formula	symmetry	system	method	remark	result	experiment
Ag2 As2 Ba1 Ca1	P-3m1, #164	-	GGA-PBEsol	-	energy of formation -0.78 eV/atom	-
S4 Se2 Ta1 W2	Cm, #8	-	rev-vdW-DF2	-	energy of formation -0.90 eV/atom	-
Bi4 Pt4 Ti3	I-42m, #121	+2% (100) biaxial strain	GGA-PBEsol	-	computed smallest direct gap 0.745 eV	-
Nb1 Se3 Te1 Zr1	Pm, #6	-	r²SCAN	-	computed band gap 0.00 eV	-
MnBi2O6	P-31m	-	GGA-PBEsol	-	density of states within about 0.2 eV of the Fermi level 0.461 states/eV per atom; spin polarisation near the Fermi level 17.24 %; largest spin moment on one atom 2.224 μB	-
C18H14O2S2	P-1	-	HSE06+D3	-	computed smallest direct gap 1.800 eV; hole mass (harmonic mean over directions) 1.745 m_e	-
Fe1 Mo1 Ta2	Fm-3m, #225	-	GGA-PBEsol	without LO-TO splitting	top optical phonon 262 cm-1	-
Cs2Rb2KCuSb2	R-3m	-2% biaxial strain in the (10-10) plane	vdW-DF-cx	-	computed smallest direct gap 0.931 eV	-
Hf1 S6 Ta1 Zr1	R3, #146	lattice parameters set to HfZrTaSe6 values	HSE06+D3(BJ)	-	density of states within about 0.2 eV of the Fermi level 0.387 states/eV per atom	-
Si7 Sn9	P3m1, #156	-0.75% (0001) biaxial strain	GGA-PBEsol	-	density of states within about 0.4 eV of the Fermi level 0.191 states/eV per atom; energy relative to the unstrained cell 1.094 meV/atom; mean in-plane stress, positive in tension -0.860 GPa	-
Cd1 Ge1 Pb2 Te4	Cmmm, #65	-	r²SCAN	-	energy of formation -0.30 eV/atom	-
Au1 Ba1	Pm-3m, #221	-	r2SCAN+D3(BJ)	doubtful: it includes the strain energy of another functional's geometry	energy relative to the Pnma structure 16.62 meV/atom	-
S4 Si1 Sr2	Ama2, #40	-	DSH	-	computed band gap 5.17 eV	S4 Si1 Sr2 (P21/m): optical gap = 4.35 eV (roughly, the onset of absorption, at an unstated temperature, by diffuse reflectance, on a powder)
Ge1 Hf3 O1	Cmcm, #63	uniaxial strain ε = +2.4% along [100]	mBEEF	-	computed band gap 0.00 eV	-
Al1 Fe3 In1 Si3	P-1, #2	-1% (001) biaxial strain	HSE	-	computed band gap 0.79 eV	-
Al2 As1 In3 N2 P2	Pm, #6	-	PET-OMat-S (machine-learned potential)	-	energy of formation -0.22 eV/atom	-
cubic perovskite BaNbO3	Pm-3m, #221	-	HSE	-	density of states within about 0.2 eV of the Fermi level 0.175 states/eV per atom	-
Al7 N3 P2 Sb2	Cm, #8	-	GGA-PBEsol	-	energy of formation -0.53 eV/atom	-
Hf1 Pt1 S4	P1, #1	under 1.5 GPa	PET-MAD-S 1.6+D3(BJ) (machine-learned potential)	-	volume 19.9 Å³/atom	-
O2 P1 Ti3	P-3m1, #164	-	HISS	-	computed band gap 0.00 eV	-
C3 Mn4 O1	Cmmm, #65	-	PBEsol+DMFT	-	largest lasting moment of a d shell in the paramagnet 2.888 μB; largest instantaneous moment of a d shell 3.219 μB	-
Se10 Sn2 Ti1 Zr2	P3m1, #156	uniaxial strain ε = -2.4% along [1-100]	rev-vdW-DF2	-	volume 24.8 Å³/atom	-
Ge2SSe	Pmc21	-	r2SCAN+rVV10	doubtful	hole mass (harmonic mean over directions) 1.207 m_e	-
BaSrAu2Sn	Imm2	Imm2 order with 47% unlike pairs	GGA-PBEsol	-	energy of formation -0.73 eV/atom	-